In2Ga3AlN6 (space group Cm, No. 8), +1.2% biaxial strain in the (100) plane / PBE / V/N 13.1 Å3/atom
theta-Al2O3, +0.8% biaxial strain in the (001) plane / PBEsol / total energy per atom referenced to zero strain 1.420 meV atom⁻¹ / mean biaxial stress (tension positive) 3.076 GPa
Fe2CoNi (space group Pmmm), -1% biaxial strain in the (001) plane / LDA / DOS within ~0.2 eV of EF 1.621 states/eV per atom / average vF 2.039 10⁵ m/s / degree of spin polarisation around EF 33.50 % / highest spin moment of any atom 1.643 μ_B / total energy per atom referenced to zero strain 3.636 meV atom⁻¹ / mean biaxial stress (tension positive) -5.681 GPa
K2TeOF4 (space group Cmcm, No. 63), at 10 GPa / r²SCAN / length of lattice vector a 5.988 Å / length of lattice vector b 11.93 Å / c-axis length 6.245 Å / density ρ 4.432 g/cm3 / mean NN distance 2.112 Å / minimum first-shell distance around F 2.039 Å; vs measured: K2TeOF4 (Cmcm): a = 6.3, b = 13.989, c = 6.517 Å (diffraction, on the paper's own axes)
WMoO6 (space group P4/n, No. 85), +0.5% biaxial strain in the (001) plane / TPSS / calculated electronic band gap 0.38 eV
Eu2YCo (space group Pnma, No. 62) / PBE+U / net magnetization 3.65 μ_B/atom
Cs2SnI6 (space group Fm-3m), -3% biaxial strain in the (001) plane, other dimensions held / r²SCAN / calculated electronic band gap 0.20 eV
ScYAl2O6 (space group P-3m1, No. 164) / GW (G0W0 from PBE) / calculated lowest direct band-gap energy E_dir 5.937 eV
InGaAlP3 (space group Cm, No. 8), -1.5% uniaxial strain along [010] / RPBE (remark: doubtful) / me* 0.13 m_e
Mo3VS8 (space group Pmm2, No. 25), -0.5% biaxial strain in the (010) plane / GFN1-xTB (tight binding) (remark: doubtful: it relaxed to a cell whose proportions differ from the given one's by over 8%) / V/N 17.0 Å3/atom
W3MoGeSi7 (space group Pm, No. 6) / PET-OMat-S (machine-learned potential) / V/N 13.9 Å3/atom
SrTiO3 (space group P4mm, No. 99) / GW (G0W0 from PBE) / calculated electronic band gap 3.37 eV; vs measured: SrTiO3 (cubic perovskite, Pm-3m): band gap 3.1 eV